When KCuZrSe3 in Cmcm is calculated with DFT (r2SCAN), the dE_g/dP is -10.2 meV/GPa, the theoretical band gap volume deformation potential is 0.34 eV, the theoretical V(∂E_g^dir/∂V) is 0.34 eV and the inverse volume compressibility is 33.3 GPa.
When KBS₂ in R3̄c is calculated with DFT (r2SCAN), the dE_g/dP is -65.9 meV/GPa, the theoretical band gap volume deformation potential is 1.10 eV, the theoretical V(∂E_g^dir/∂V) is 1.10 eV and the inverse volume compressibility is 16.7 GPa.
When Sr2Ca2BiSbO in I4mm is calculated with r2SCAN+rVV10, the dE_g/dP is -38.1 meV/GPa, the theoretical band gap volume deformation potential is 1.86 eV, the theoretical V(∂E_g^dir/∂V) is 1.89 eV and the inverse volume compressibility is 48.7 GPa.
When calcium indium telluride (CaIn₂Te₄) in I422 is calculated with r2SCAN+rVV10, the dE_g/dP is -29.4 meV/GPa, the theoretical band gap volume deformation potential is 0.84 eV, the theoretical V(∂E_g^dir/∂V) is 0.18 eV and the inverse volume compressibility is 28.7 GPa.
When C₄H₉Br₂NO₂Pb₂ in P1̄ is calculated with r2SCAN+rVV10, the dE_g/dP is -172 meV/GPa, the theoretical band gap volume deformation potential is 2.82 eV, the theoretical V(∂E_g^dir/∂V) is 2.19 eV and the inverse volume compressibility is 16.3 GPa.
When ordered Ga₀.₇₅Al₀.₂₅Se in P6₃mc is calculated with r2SCAN+rVV10, the dE_g/dP is -179 meV/GPa, the theoretical band gap volume deformation potential is 4.75 eV, the theoretical V(∂E_g^dir/∂V) is 0.69 eV and the inverse volume compressibility is 26.6 GPa.
We ran r2SCAN+rVV10 on Sr₅OS₄ in I4 and found that its dE_g/dP is -45.6 meV/GPa, its theoretical band gap volume deformation potential is 2.49 eV, its theoretical V(∂E_g^dir/∂V) is 2.40 eV and its inverse volume compressibility is 54.5 GPa.
When SnSb₄Te₇ in P3̄m1 is calculated with r2SCAN+rVV10, the dE_g/dP is -126 meV/GPa, the theoretical band gap volume deformation potential is 3.81 eV, the theoretical V(∂E_g^dir/∂V) is 3.81 eV and the inverse volume compressibility is 30.2 GPa.
We ran DFT (r2SCAN) on calcium magnesium boride (CaMgB₁₄) in Imma and found that its dE_g/dP is -0.6 meV/GPa, its theoretical band gap volume deformation potential is 0.12 eV and its inverse volume compressibility is 188 GPa.
When thallium bismuth selenide (TlBiSe₂) in R3̄m is calculated with r2SCAN+rVV10, the dE_g/dP is -87.2 meV/GPa, the theoretical band gap volume deformation potential is 3.77 eV, the theoretical V(∂E_g^dir/∂V) is 3.77 eV and the inverse volume compressibility is 43.2 GPa. In experiments on it, the bulk modulus is 35.1 GPa (powder, equation of state under pressure).
We ran r2SCAN+U on lithium nickel manganese oxide (Li₂NiMn₂O₆) in Cmce and found that its dE_g/dP is 18.9 meV/GPa, its theoretical band gap volume deformation potential is -1.92 eV, its theoretical V(∂E_g^dir/∂V) is -1.28 eV, its d ln μ/d ln V of the magnetic moment μ is 0.32 and its inverse volume compressibility is 101 GPa.
We ran DFT (r2SCAN) on cesium calcium hydride (Cs₃Ca₂H₇) in I4/mmm and found that its dE_g/dP is -35.5 meV/GPa, its theoretical band gap volume deformation potential is 0.67 eV, its theoretical V(∂E_g^dir/∂V) is 0.67 eV and its inverse volume compressibility is 18.9 GPa.
When barium nickel oxide (Ba₂Ni₃O₈) in C2/m is calculated with r2SCAN+U, the dE_g/dP is 13.9 meV/GPa, the theoretical band gap volume deformation potential is -1.66 eV, the theoretical V(∂E_g^dir/∂V) is -2.05 eV and the inverse volume compressibility is 120 GPa.
When lutetium copper sulfide (LuCuS₂) in Pnma is calculated with DFT (r2SCAN), the dE_g/dP is -24.5 meV/GPa, the theoretical band gap volume deformation potential is 1.96 eV, the theoretical V(∂E_g^dir/∂V) is 1.23 eV and the inverse volume compressibility is 79.9 GPa.
When silver mercury iodide (Ag₂HgI₄) in P4̄2m is calculated with r2SCAN+rVV10, the dE_g/dP is -40.6 meV/GPa, the theoretical band gap volume deformation potential is 0.79 eV, the theoretical V(∂E_g^dir/∂V) is 0.79 eV and the inverse volume compressibility is 19.4 GPa.
When matlockite-type BaBrF in P4/nmm is calculated with r2SCAN+rVV10, the dE_g/dP is -35.5 meV/GPa, the theoretical band gap volume deformation potential is 1.59 eV, the theoretical V(∂E_g^dir/∂V) is 1.59 eV and the inverse volume compressibility is 44.9 GPa. As measured, it has a bulk modulus of 42 GPa (powder, high-pressure X-ray diffraction).
When Cu₆GeMoS₈ in F4̄3m is calculated with DFT (r2SCAN), the dE_g/dP is -1.7 meV/GPa, the theoretical band gap volume deformation potential is 0.15 eV and the inverse volume compressibility is 86.1 GPa.
We ran DFT (r2SCAN) on indium tin oxide (In₂SnO₅) in Pnma and found that its dE_g/dP is 33.2 meV/GPa, its theoretical band gap volume deformation potential is -5.86 eV, its theoretical V(∂E_g^dir/∂V) is -6.63 eV and its inverse volume compressibility is 176 GPa.
When mercury phosphide (HgP₂) in P2₁/c is calculated with DFT (r2SCAN), the dE_g/dP is 45.3 meV/GPa, the theoretical band gap volume deformation potential is -2.74 eV, the theoretical V(∂E_g^dir/∂V) is -1.67 eV and the inverse volume compressibility is 60.5 GPa.
When barium strontium calcium telluride (Ba₂Sr₃CaTe₆) in C2/m is calculated with r2SCAN+rVV10, the dE_g/dP is -68.4 meV/GPa, the theoretical band gap volume deformation potential is 2.43 eV, the theoretical V(∂E_g^dir/∂V) is 2.24 eV and the inverse volume compressibility is 35.5 GPa.
When clinopyroxene MgGeO3 in C2/c is calculated with DFT (r2SCAN), the dE_g/dP is 26.0 meV/GPa, the theoretical band gap volume deformation potential is -3.23 eV, the theoretical V(∂E_g^dir/∂V) is -3.27 eV and the inverse volume compressibility is 124 GPa. In experiments on it, the bulk modulus is 127 GPa (high-clinoenstatite, powder, 298 K, Birch-Murnaghan fit with K' fixed at 4, high-pressure XRD).
We ran DFT (r2SCAN) on Zr₃O₃N₂ in Cmcm and found that its dE_g/dP is 6.8 meV/GPa, its theoretical band gap volume deformation potential is -1.24 eV, its theoretical V(∂E_g^dir/∂V) is -1.93 eV and its inverse volume compressibility is 183 GPa.
We ran DFT (r2SCAN) on Sc₂VO₄(AsO₄) in I4̄m2 and found that its dE_g/dP is 7.3 meV/GPa, its theoretical band gap volume deformation potential is -1.17 eV, its theoretical V(∂E_g^dir/∂V) is -1.17 eV and its inverse volume compressibility is 161 GPa.
We ran r2SCAN+rVV10 on C₉H₁₉NO₇ in P1 and found that its dE_g/dP is -11.3 meV/GPa, its theoretical band gap volume deformation potential is 0.21 eV, its theoretical V(∂E_g^dir/∂V) is 0.09 eV and its inverse volume compressibility is 18.8 GPa.
We ran DFT (r2SCAN) on orthorhombic Bi₄Ti₃O₁₂ in Aea2 and found that its dE_g/dP is -13.8 meV/GPa, its theoretical band gap volume deformation potential is 1.05 eV, its theoretical V(∂E_g^dir/∂V) is 2.03 eV and its inverse volume compressibility is 76.2 GPa.
When copper chromium hafnium sulfide (CuCrHfS₄) in Cm is calculated with DFT (r2SCAN), the dE_g/dP is -53.4 meV/GPa, the theoretical band gap volume deformation potential is 3.51 eV, the theoretical V(∂E_g^dir/∂V) is 2.88 eV, the d ln μ/d ln V of the magnetic moment μ is 0.28 and the inverse volume compressibility is 65.9 GPa.
We ran r2SCAN+rVV10 on In₂SeS₂ in P3̄m1 and found that its dE_g/dP is -131 meV/GPa, its theoretical band gap volume deformation potential is 4.38 eV, its theoretical V(∂E_g^dir/∂V) is 0.51 eV and its inverse volume compressibility is 33.4 GPa.
When NH₄Ti(C₂O₄)₂·2H₂O in P6₄22 is calculated with r2SCAN+U+rVV10, the dE_g/dP is -99.5 meV/GPa, the theoretical band gap volume deformation potential is 4.81 eV and the inverse volume compressibility is 48.4 GPa.
We ran r2SCAN+rVV10 on BaSrTiS4 in P21/m and found that its dE_g/dP is -27.1 meV/GPa, its theoretical band gap volume deformation potential is 0.96 eV, its theoretical V(∂E_g^dir/∂V) is 0.96 eV and its inverse volume compressibility is 35.4 GPa.
When copper chromium tin selenide (CuCrSnSe₄) in Imma is calculated with DFT (r2SCAN), the dE_g/dP is 2.7 meV/GPa, the theoretical band gap volume deformation potential is -0.20 eV, the theoretical V(∂E_g^dir/∂V) is -0.20 eV, the d ln μ/d ln V of the magnetic moment μ is 0.52 and the inverse volume compressibility is 72.0 GPa.
When potassium neodymium telluride (KNdTe₂) in R3̄m is calculated with r2SCAN+rVV10 (remark: 4f levels left out), the dE_g/dP is -79.0 meV/GPa, the theoretical band gap volume deformation potential is 2.37 eV, the theoretical V(∂E_g^dir/∂V) is 1.98 eV and the inverse volume compressibility is 30.0 GPa.
We ran DFT (r2SCAN) on potassium sodium beryllium oxide (K₂Na₄Be₂O₅) in P4₂/mnm and found that its dE_g/dP is 74.0 meV/GPa, its theoretical band gap volume deformation potential is -4.46 eV, its theoretical V(∂E_g^dir/∂V) is -4.50 eV and its inverse volume compressibility is 60.4 GPa.